- PdCuAsO [P4/nmm], +1.5% biaxial strain in the (001) plane: r²SCAN volume 17 Å³/atom
- Sn4SSeTe2 [Cmmm]: r²SCAN longest distance from Sn to its first shell of neighbours 3.216 Å
- NiZn13 [No. 12]: MACE-MPA-0 (machine-learned potential) shear modulus (Hill average) 27.88 GPa, Young's modulus (Hill average) 74.62 GPa, Poisson's ratio (Hill average) 0.338, longitudinal speed of sound in a polycrystal 3.920 km/s, transverse speed of sound in a polycrystal 1.938 km/s, elastic Debye temperature 265.5 K
- MgZnPt6 [Fm-3m], -2.4% biaxial strain in the (111) plane, other dimensions held: PET-OMAD-S (machine-learned potential) energy relative to the unstrained cell 25.66 meV/atom, mean in-plane stress, positive in tension -12.82 GPa
- In5B3As5Sb3 [No. 160]: DFT-LDA density of states within about 0.4 eV of the Fermi level 0.197 states/eV per atom
- AgNbS3 [No. 11]: r2SCAN+D3(BJ) median energy of the optical transitions 2.544 eV
- B4BiAsSb2 [Amm2]: GGA-PBEsol hole mass (harmonic mean over directions) 0.195 m_e
- Be3CdHg3S7 [No. 160], +1% [0001] uniaxial strain, lateral dimensions fixed: HSE computed smallest direct gap 1.128 eV
- Pd9AuSn2 [P-3m1], on the lattice of Ni9AuSn2: HSE12s computed band gap 0.0 eV
- CoNiCu [P3m1]: PBEsol+DMFT largest lasting moment of a d shell in the paramagnet 0.922 μB, largest instantaneous moment of a d shell 1.631 μB, mass enhancement of the quasiparticles 2.326
- La3Cu [P4/mmm]: r²SCAN density of states within about 0.2 eV of the Fermi level 1.367 states/eV per atom, mean Fermi velocity 3.321 10⁵ m/s, energy relative to the Pnma structure 24.80 meV/atom
- rock-salt ZnS [Fm-3m]: MACE-MPA-0 (machine-learned potential) longitudinal speed of sound in a polycrystal 5.461 km/s, transverse speed of sound in a polycrystal 3.072 km/s, elastic Debye temperature 399.7 K; vs lab value: ZnS (F-43m): transverse speed of sound = 2.776 km/s (295 K, Voigt-Reuss-Hill average of measured elastic constants); ZnS (phase not stated): Debye temperature = 315 K (calorimetric, limit T to 0 K); ZnS (β, F-43m): longitudinal speed of sound = 5.51 km/s
- Pu4SeS3 [No. 221], (001) plane strained biaxially by +1.6%: HSE density of states within about 0.2 eV of the Fermi level 0.358 states/eV per atom, spin polarisation near the Fermi level 58.60 %, largest spin moment on one atom 5.141 μB
- CsCdInP2 [No. 12]: r²SCAN hole mass (harmonic mean over directions) 0.788 m_e
- V11Mo [No. 71], [010] axis strained uniaxially by +1.5%: GGA-PBEsol density of states within about 0.4 eV of the Fermi level 1.513 states/eV per atom, energy relative to the unstrained cell 1.976 meV/atom, uniaxial stress, positive in tension 3.105 GPa
- Ba5SnS6 [No. 12], (100) plane strained biaxially by -1.5%: HSE volume 31 Å³/atom
- YTiPt6 [No. 123], strained +2.25% in shear between [110] and [001]: GGA-PBEsol density of states within about 0.2 eV of the Fermi level 0.479 states/eV per atom, energy relative to the unstrained cell 2.962 meV/atom, shear stress 2.687 GPa
- Sm2FeGe4 [Amm2]: GGA-PBEsol computed band gap 0.0 eV
- RhCo2Ni2Al5 [P4/mmm]: HSE lowest optical phonon at the zone centre (negative if imaginary) 95.75 cm⁻¹
- Ge2TeS3 [No. 5]: revTPSS (remark: doubtful) hole mass (harmonic mean over directions) 0.710 m_e
- Pb3ZrTiSnO9 [No. 8], (010) plane strained biaxially by -1%: HSE computed smallest direct gap 4.027 eV
- FeCo6Ga3 [No. 11], [100] axis strained uniaxially by +1.5%: HSE density of states within about 0.4 eV of the Fermi level 0.282 states/eV per atom, spin polarisation near the Fermi level -15.38 %, largest spin moment on one atom 3.265 μB
- NiFe3O6 [No. 65], [001] axis strained uniaxially by -1.5%: r²SCAN density of states within about 0.2 eV of the Fermi level 0.183 states/eV per atom, spin polarisation near the Fermi level -40.16 %, largest spin moment on one atom 3.894 μB, energy relative to the unstrained cell 2.025 meV/atom, uniaxial stress, positive in tension -4.100 GPa
- Hf3S5Te [No. 156]: r2SCAN+rVV10 volume 24 Å³/atom